First-principles data

DFT (r2SCAN) run on MoSi2-type Ni2Ta finished: compression modulus = 235 GPa
DFT (r2SCAN) run on AuScGe in #186 finished: cell volume per atom = 18.7 A^3/atom; vs observed: volume = 18.34 Å³/atom (diffraction)
constrained RPA (on r²SCAN's bands without spin) run on ThCoI6 in #146, bands: r2scan finished: partially screened Coulomb interaction U of the frontier d bands (cRPA) = 3.0 eV, constrained-RPA Hund's rule coupling in the frontier d manifold = 0.44 eV, frontier d-band interaction-to-bandwidth ratio U/W (cRPA) = 2.05, interionic electron-transfer cost normalised to the hopping-induced spread of the orbitals = 8.79
r²SCAN0 run on LaNaFr2Cl6 in #146 finished: calculated minimum direct band gap = 7.24 eV, D_calc = 3.60 g/cm^3, E_hull (compound itself excluded from the hull) = 56 meV atom⁻¹
DFT (r2SCAN) run on ordered Mg0.4Cd0.6S in #160 finished: cell volume per atom = 24.2 A^3/atom
DFT (r2SCAN) run on Lu2CaH6 in #139 finished: D_calc = 6.57 g/cm^3, E_hull (compound itself excluded from the hull) = 29 meV atom⁻¹, E_coh per atom = 3.45 eV/atom, total density of states (TDOS) at EF = 0.21 per eV per atom
r²SCAN+U run on FeMnAsO6 in #102 finished: cell volume per atom = 9.6 A^3/atom
DFT (r2SCAN) run on PbF3 in #148 finished: D_calc = 6.02 g/cm^3, E_coh per atom = 3.64 eV/atom
DFT (r2SCAN) run on BaLaAlTiO6 in F-43m finished: calculated electronic band gap = 3.26 eV
r²SCAN+rVV10 run on Sc3BiO4Cl4 in #35 finished: calculated minimum direct band gap = 3.74 eV
hybrid DFT (HSE06) run on CaGa2Se4 in I-4 finished: calculated minimum direct band gap = 3.10 eV
DFT (r2SCAN) run on Zr5Sb3 in P63/mcm finished: total magnetic moment per atom = 0.17 μ_B/atom